In2NAs (space group P3m1) by MACE-MPA-0 (machine-learned potential) => volume 22 Å³/atom
NaLiGa8(010) slab (space group C2/m), 6.3 Å film by PBEsol (remark: doubtful) => density of states within about 0.2 eV of the Fermi level 0.385 states/eV per atom
Cu2Zn(100) slab (space group I4/mmm), 5.3 Å film by PBEsol => work function 4.4 eV
ZnSiAs2 (space group I2_12_12_1), neutral zinc-on-silicon antisite, under -1% of biaxial strain in the (100) plane (on the ordered crystal's own axes), 32-atom cell, from the pure elements by PET-OMat-S (machine-learned potential) => defect formation energy 0.8 eV
SiO2(110) slab (space group I-4), 18.8 Å film by PBE => theoretical smallest direct gap 3.849 eV; vs lab value: bulk SiO2 (P42/mnm): optical gap 8.75 eV (single crystal, 290 K, optical absorption threshold)
BaPd2SbBi (space group Pmm2), gold at the palladium position (site 1 of 4), 25% Au by PBE => lattice constant a 4.897 Å, lattice constant b 4.917 Å, lattice constant c 11.04 Å, mean distance from the doped site to its 4 nearest neighbours 2.847 Å, change in volume per atom 2.055 %
In2S3 (space group R-3c), (0001) surface, 11.6 Å film by LDA => mean distance to the nearest neighbour 2.535 Å, distance between the film's outermost nuclei 8.941 Å, shortest distance between two atoms 2.467 Å
3R-AgAlO2, indium at the aluminum position, 1 in 7 by r2SCAN => lattice constant a 2.937 Å, lattice constant c 18.46 Å, mean distance from the doped site to its 6 nearest neighbours 2.131 Å, change in volume per atom 4.459 %
HfZrO4 (space group P2_1/m), nitrogen at the oxygen position (site 4 of 4), 6.25% N by PBE0@PBE => theoretical widest gap near the Fermi level 3.376 eV, theoretical gap between filled and empty levels 2.183 eV, net spin moment of the cell 1 μB, largest spin moment on one atom 0.223 μB
MgZn2Al2Si3N8 (space group Pm) by r2SCAN => theoretical band gap 2.6 eV
Hf2P3I3 (space group Pm), two-dimensional structure, 3 layers by PBE (remark: doubtful: differences from other cells or methods may come from unequal k-meshes, smearings or other settings) => density of states within about 0.2 eV of the Fermi level 0.211 states/eV per atom
orthorhombic NiGe(100) slab, 13.3 Å film by revPBE => density of states within about 0.2 eV of the Fermi level 0.458 states/eV per atom
2H-CuInO2, lead at the indium position, 1 in 8 by PBE0 => theoretical widest gap near the Fermi level 0.657 eV, theoretical gap between filled and empty levels 0.000 eV
Ga2AlBAs4 (space group P3m1) by r2SCAN (remark: doubtful: it includes the strain energy of another functional's geometry) => energy of formation -0.2 eV/atom
KCl, (110)-oriented slab, about 11 Å thick, with Rb for the outermost K by PBE0@PBE => ionization energy 7.0 eV
tetragonal YOCl(100) slab (space group P4/nmm), 9.8 Å film by PBEsol (remark: doubtful: it includes the strain energy of another functional's geometry) => surface energy 0.9 J/m2
Pd3Ru (space group P6_3/mmc), neutral palladium-on-ruthenium antisite, 24-atom cell, Ru-rich by MACE-MPA-0 (machine-learned potential) => defect formation energy -1.2 eV
NbWS4 (space group P-6m2), phosphorus at the sulfur position (next to 3 W), 1 in 16 by SevenNet-0 (machine-learned potential) (remark: doubtful: it includes the strain energy of another functional's geometry) => substitution energy 0.8 eV
MgCd2ZnTe2Se2 (space group P1) by PBE0@PBE => theoretical band gap 2.6 eV
tetradymite-type Bi2SeTe2 (space group R-3m) by LDA => theoretical smallest direct gap 0.182 eV; vs lab value: band gap 0.3 eV
HfSnSeSTe2, sheet by PBE => work function 5.5 eV
InAlGaSe2S, two-dimensional structure by r2SCAN (remark: doubtful) => electron affinity 3.7 eV
Fe2SSe (space group P4mm), two-dimensional structure, 1 layer by rev-vdW-DF2 (remark: doubtful) => work function 5.0 eV
vacancy-ordered double perovskite Rb2SnBr6 (space group Fm-3m) by PBE => lattice constant a 10.99 Å; vs lab value: a = 10.678 Å (powder X-ray diffraction)
ScInGa2N4 (space group Pm) by PBE => energy of formation -0.6 eV/atom
PdSe2 (space group Pa-3), (111) surface, 7.2 Å film by PBE => work function 5.4 eV; vs lab value: PdSe2 (puckered pentagonal layered, Pbca): work function 4.88 eV (film, 20 layers, Kelvin probe force microscopy)
FeCoB2(010) slab (space group Amm2), 8.6 Å film by PBE => net moment 0.4 μB/atom
WC-type TaN(11-20) slab, 4.4 Å film by PET-OMAD-S (machine-learned potential) => surface energy 3.1 J/m2
Hf3Ge2 (space group P4/mbm), (100) surface, 7.2 Å film by r2SCAN => density of states within about 0.2 eV of the Fermi level 1.015 states/eV per atom
Ge3Si3N8 (space group R3), selenium at the nitrogen position (next to 3 Si), 1 in 16 by PBEsol => theoretical widest gap near the Fermi level 1.463 eV, theoretical gap between filled and empty levels 0.000 eV
TaMoS4 (space group Pm), two-dimensional structure, 2 layers by r2SCAN => density of states within about 0.2 eV of the Fermi level 0.425 states/eV per atom
SrCa3Mg8 (space group P3m1) by MACE-MPA-0 (machine-learned potential) => volume 29 Å³/atom